Simulation summary

* ZrHf2S5Te (P3m1, #156): PBE+D3(BJ) formation energy from the elements -1.53 eV atom⁻¹
* ordered YTa0.5Nb0.5O4 (C2, #5), [100] axis strained uniaxially by -1.2%: PBEsol longest center-to-vertex distance in the Nb coordination polyhedron 1.947 Å, average transverse strain 0.408 %
* ordered Cd0.5Hg0.5S0.5Te0.5 (Pmm2, #25): Stillinger-Weber (force field) bulk elastic modulus 50 GPa
* fcc platinum: PBE bulk elastic modulus 249 GPa; vs measured: bulk modulus 288.4 GPa (extrapolated to 0 K)
* manganese monoxide (P4_2/mmc, #131): PBEsol (remark: not the ground state) mean atomic volume 10.9 Å³ per atom; vs measured: MnO (Fm-3m): volume 10.96 Å³/atom (diffraction)
* Sn3Sr2BaO9 (P4/mmm, #123), (001) biaxial strain, ε = +1.6%: PBEsol a-axis length 4.150 Å, lattice constant c 12.15 Å, volumetric mass density 6.451 g/cm^3, average nearest-neighbour interatomic distance 2.216 Å, shortest Sr–neighbor distance in the first coordination shell 2.873 Å, longest center-to-vertex distance in the Sr coordination polyhedron 2.934 Å
* InScS2Se (P2/m, #10): MACE-MPA-0 (machine-learned potential) mean atomic volume 23.4 Å³ per atom
* AuBNI (P3m1): r²SCAN calculated E_gap 0.00 eV